Ta$_{2}$Nb$_{2}$Pt (space group Cm)
functional: BEEF-vdW
volume: 17.7 Å³ per atom

barium orthostannate (Ba$_{2}$SnO$_{4}$) (space group P2$_{1}$/m)
functional: HSE06 hybrid DFT
volume: 20.5 Å³ per atom
observed: Ba2SnO4 (I4/mmm): volume 16.17 Å³/atom (diffraction)

Zn$_{4}$SSe$_{2}$Te (space group Pmm2)
functional: Stillinger-Weber (force field)
bulk modulus: 83 GPa

MoPt2-type WPt$_{2}$, +1% biaxial strain in the (001) plane
functional: GGA-PBEsol
lowest optical phonon at the zone centre (negative if imaginary): 106.7 cm⁻¹

Ru3WO8 (space group Immm)
functional: vdW-DF2
remark: doubtful: it includes the strain energy of another functional's geometry
formation energy: -1.67 eV per atom

Sr2TiGeO6 (space group Fm-3m)
functional: MACE-MPA-0 (machine-learned potential)
formation energy: -2.86 eV per atom

Sr$_{2}$CuGe (space group R3m)
functional: GGA-PBEsol
resistivity times mean free path, ρλ (in the basal plane): 17.07 10⁻¹⁶ Ω m²
Poisson's ratio (Hill average): 0.289

YSc$_{2}$InN$_{4}$ (space group Cmmm), -0.5% biaxial strain in the (001) plane
functional: revTPSS
volume: 12.6 Å³ per atom

ZrCu2Ga (space group P63/mmc)
functional: MACE-MPA-0 (machine-learned potential)
remark: without LO-TO splitting
highest zone-center phonon frequency: 205 cm⁻¹

BaMgAg (space group I4/mmm)
functional: r2SCAN meta-GGA
resistivity from phonons at 300 K (in the basal plane): 25.31 μΩ cm
resistivity from phonons at 300 K (along c): 109.1 μΩ cm
electron-phonon coupling constant λ: 0.593
electrons' mean free path at 300 K: 6.309 nm

Ta$_{2}$Pd$_{3}$RhAl$_{2}$ (space group I4mm)
functional: PET-OMAD-S (machine-learned potential)
transverse speed of sound in a polycrystal: 2.629 km/s
elastic Debye temperature: 357.6 K

InBiTe$_{2}$ (space group C2/m)
functional: HSE06 hybrid DFT
bulk modulus: 29 GPa

cubic diamond (carbon), +2.25% shear strain between [001] and [110]
functional: PET-OMAD-S (machine-learned potential)
energy relative to the unstrained cell: 4.675 meV/atom
shear stress: 12.07 GPa

Hf$_{2}$CrN$_{3}$ (space group Immm), -0.75% biaxial strain in the (001) plane
functional: PBEsol+DMFT
largest lasting moment of a d shell in the paramagnet: 2.305 μB
largest instantaneous moment of a d shell: 2.742 μB

Zn$_{2}$SeTe (space group P$\bar{4}$m2), +1.5% uniaxial strain along [001], other dimensions held
functional: TASK
computed smallest direct gap: 2.281 eV
observed: unstrained ZnSe0.5Te0.5 (alloy, F-43m): band gap 2.3 eV

Sc$_{2}$YAlO$_{6}$ (space group R$\bar{3}$)
functional: r2SCAN meta-GGA
remark: doubtful
hole mass (harmonic mean over directions): 1.503 m_e